DFT results

Br2FLa (#194), [11-20] axis strained uniaxially by -1.5% / rVV10 / calculated direct gap E_g,dir 3.364 eV
KRuSe2 (R3m) / r²SCAN / theoretical density 5.401 g cm⁻³ / mean nearest-neighbour distance 2.693 Å / lattice constant a 3.859 Å / unit-cell edge length c 21.32 Å / mean Ru-site bond distance (CN = 6) 2.537 Å
BaMgO8S2 (#148), (10-10) biaxial strain, ε = +1.2% / SevenNet-0+D3(BJ) (machine-learned potential) / total energy per atom referenced to zero strain 1.157 meV/atom / mean in-plane stress σ_∥ (positive = tensile) 1.182 GPa
BaGaPtSn2 (#44) / HSE06 / calculated band-gap energy 0.00 eV
Rh3Cu6In2Sn (C2/m) / MACE-MPA-0 (machine-learned potential) / isotropic aggregate V_S 2.408 km/s / θ_D^el 328.3 K
Al3AsIn3P5 (#156) / r²SCAN / calculated band-gap energy 1.28 eV
Sc2AlP (Cmcm) / PET-OMat-S (machine-learned potential) / frequency of the lowest Γ-point optical mode (negative values denote imaginary frequencies) 82.22 1/cm
Ti3NbGa2N2 (P3m1) / r²SCAN / frequency of the lowest Γ-point optical mode (negative values denote imaginary frequencies) 94.06 1/cm
Ti5MoCo4 (P4/mmm) / HSE06 / electronic density of states near the Fermi level (within about 0.2 eV) 0.668 states/eV per atom
Ca2GeMg2Si (#26) / MACE-MPA-0 (machine-learned potential) / frequency of the lowest Γ-point optical mode (negative values denote imaginary frequencies) 98.33 1/cm
AuRhS2 (R-3m) / PBEsol / bulk modulus K 121 GPa
AsIn4P2Sb (#156) / AM05 / atomic volume 28.4 A^3/atom
FeRuPt2 (P4/mmm) / PBEsol / magnetization M 0.92 Bohr magnetons per atom
CdInIr2 (#123) / r²SCAN / frequency of the lowest Γ-point optical mode (negative values denote imaginary frequencies) 104.7 1/cm
Br6CdNa2Sn (#146) / GW (G₀W₀@r2SCAN) / calculated direct gap E_g,dir 4.160 eV
AlCo2Lu2 (#71) / PBEsol / frequency of the lowest Γ-point optical mode (negative values denote imaginary frequencies) 103.7 1/cm
In5N2PSb2 (#44) / MACE-MPA-0 (machine-learned potential) / atomic volume 24.4 A^3/atom
CN2Nb2V (#8) / r²SCAN / heat of formation -0.95 eV per atom
Cl6LiRu (#2) / r²SCAN / heat of formation -0.97 eV per atom
beta-copper(I) tetraiodomercurate(II) (#121) / r²SCAN / atomic volume 33.4 A^3/atom; vs expt.: volume = 32.45 Å³/atom (diffraction)
Au5Y (#216) / r²SCAN / electronic density of states near the Fermi level (within about 0.2 eV) 0.525 states/eV per atom
CdS3Sn (#148) / HSE06+D3(BJ) / calculated direct gap E_g,dir 1.923 eV / hole conductivity effective mass (directional harmonic mean) 0.731 m_e
zinc-blende magnesium telluride / r²SCAN / lattice constant a 6.465 Å / theoretical density 3.733 g cm⁻³ / mean nearest-neighbour distance 2.800 Å / average distance d_avg from Mg to the 4 nearest atoms 2.800 Å; vs expt.: a = 6.42 Å (zincblende); MgTe (wurtzite, P63mc): density = 3.85 g/cm³
HfNbTe6Zr (#156), (0001) biaxial strain, ε = +1.6% / r2SCAN+rVV10 / frequency of the lowest Γ-point optical mode (negative values denote imaginary frequencies) 19.64 1/cm